Simulation summary

| Crystal | Symmetry | Case | Theory | Volume per atom [A^3/atom] | observed |
|---|---|---|---|---|---|
| ScInAlN₃ | C2/m | (100) biaxial strain, ε = -3.6% | DFT-LDA | 10 | - |
| Nb₃AsP₂ | Cm | (010) biaxial strain, ε = -1% | r²SCAN | 16 | - |
| Fe₂PtNi | Pmmm | - | PET-OMat-S (machine-learned potential) | 13 | - |
| Al₂Ga₂P₂AsSb | Cm | (100) biaxial strain, ε = -1% | PET-MAD-S 1.6 (machine-learned potential) | 23 | - |
| NbTi₃O₈ | C222 | (001) biaxial strain, ε = +0.5% | MACE-MPA-0 (machine-learned potential) | 12 | - |
| Ga2AlAs3 | Cm | - | GFN1-xTB (tight binding) | 23 | - |
| CoNi₄Si₁₀ | I4/mmm | - | GGA-PBEsol | 13 | - |
| MoPI | P-6m2 | - | rev-vdW-DF2 | 24 | - |
| In₂Al₃P₅ | Imm2 | (100) biaxial strain, ε = -2% | GGA-PBEsol | 22 | - |
| Ga2NAs | P-4m2 | - | r²SCAN | 16 | - |
| InBNSb | P3m1 | (11-20) biaxial strain, ε = +1.5% | PET-MAD-S 1.6 (machine-learned potential) | 18 | - |
| orthorhombic V₂O₅ | Pmmn | (100) biaxial strain, ε = +1.5% | r²SCAN | 13 | unstrained V2O5 (Pmmn): volume = 12.91 Å³/atom (diffraction) |
| CuAu-ordered AlInAs₂ | P-4m2 | (001) biaxial strain, ε = +1.2% | GGA-PBE | 27 | - |
| Lu2GaAlO6 | R3 | - | MACE-MPA-0 (machine-learned potential) | 11 | - |
| CdSeO₄ | F-43m | under an applied pressure of 1.5 GPa | SevenNet-l3i5 (machine-learned potential) | 28 | - |
| InSn | C222 | - | GGA-PBEsol | 27 | - |
| beta-Ge3N4 | P63/m | +1.6% uniaxial strain along [0001] | MACE-MPA-0 (machine-learned potential) | 13 | - |
| InGaAsSb | Pmm2 | - | PBE+D3(BJ) | 29 | - |
| GaScO₃ | R3c | - | GGA-PBE | 11 | - |
| In₃AlP₄ | Pmmm | - | PET-MAD-S 1.6 (machine-learned potential) | 20 | - |
| RbFeBr₄ | P4/mmm | - | GGA-PBEsol | 34 | - |
| GeSn₅N₈ | F-43m | - | PET-OMAD-S (machine-learned potential) | 13 | - |
| KMgScH₆ | P-6m2 | - | GGA-PBEsol | 10 | - |
| SnSiO4 | Imm2 | - | MACE-MPA-0+D3(BJ) (machine-learned potential) | 21 | - |
| IrTe2 | P-3m1 | -1.5% biaxial strain in the (11-20) plane | rev-vdW-DF2 | 25 | unstrained IrTe2 (C2): volume = 23.77 Å³/atom (100 K, diffraction) |
| TiWO₅ | I4mm | under an applied pressure of 20 GPa | GGA-PBEsol | 14 | - |
| cubic ZrO₂ | Fm-3m | - | GGA-PBEsol | 11 | volume = 10.99 Å³/atom (diffraction) |
| HfTiCSi | Pmn2₁ | (001) biaxial strain, ε = +2.4% | PET-OMAD-S (machine-learned potential) | 14 | - |
| PtMo3Te8 | Pmm2 | - | rVV10 | 27 | - |
| hexagonal close-packed Pd | - | initial structure: hcp | SCAN | 15 | Pd (Fm-3m): volume = 14.75 Å³/atom (diffraction) |
| TiSiCSn | R3m | - | rev-vdW-DF2 | 17 | - |
| PbSi₁₁ | Cm | - | GGA-PBE | 22 | - |